Calculated properties

1T-ZrS2 (P-3m1); HSEsol; calculated smallest direct gap 2.50 eV
palladium thiophosphate (No. 164), cell and ions relaxed in r2SCAN+rVV10; QSGW; calculated smallest direct gap 3.39 eV
B1 rubidium hydride; HSE06; calculated smallest direct gap 3.90 eV; vs measured: optical gap = 4.91 eV (at an unstated temperature, by optical transmission)
ZnTe (F-43m), on the r2SCAN+rVV10 structure; QSGW with the vertex; calculated smallest direct gap 2.81 eV; vs measured: band gap = 2.26 eV
chromium carbonyl (No. 62); SCAN; calculated smallest direct gap 3.91 eV
In2 Li2 S6 Si1 (No. 9), r2SCAN-optimized structure; r2SCANh; calculated smallest direct gap 3.27 eV; vs measured: band gap = 3.61 eV
demicheleite-(I) (bismuth sulfide iodide), cell and ions relaxed in r2SCAN+rVV10; evGW0; calculated smallest direct gap 2.80 eV; vs measured: smallest direct gap = 1.63 eV (room-temperature photoluminescence peak)
Ga2 Ge1 Na2 S6 (No. 43), r2SCAN-optimized structure; PBE0; calculated smallest direct gap 4.56 eV; vs measured: band gap = 3.1 eV (orthorhombic)
α-beryllia; PBE+D3; calculated smallest direct gap 7.70 eV; vs measured: band gap = 10.6 eV
Sr2PbO4-type cadmium orthostannate, r2SCAN-optimized structure; mTASK; calculated smallest direct gap 2.07 eV
Tl4PbTe3 (I4/mcm), on the r2SCAN+rVV10 structure; B3LYP; calculated smallest direct gap 0.91 eV; vs measured: band gap = 0.19 eV (tetragonal, single crystal, ellipsometry / UV-vis diffuse reflectance)
NaSb (P21/c), on the r2SCAN+rVV10 structure; CAM-B3LYP; calculated smallest direct gap 3.47 eV; vs measured: band gap = 0.8 eV (monoclinic, approximate)
cadmium tetraphosphide (No. 14), r2SCAN-optimized structure; PBE0; calculated smallest direct gap 1.84 eV; vs measured: band gap = 0.91 eV
trimagnesium diantimonide (No. 164); AM05; calculated smallest direct gap 1.09 eV
cubic spinel cadmium indium oxide, r2SCAN-optimized structure; HSE06; calculated smallest direct gap 2.61 eV
P2Se5 (P21/c); LAK; calculated smallest direct gap 1.76 eV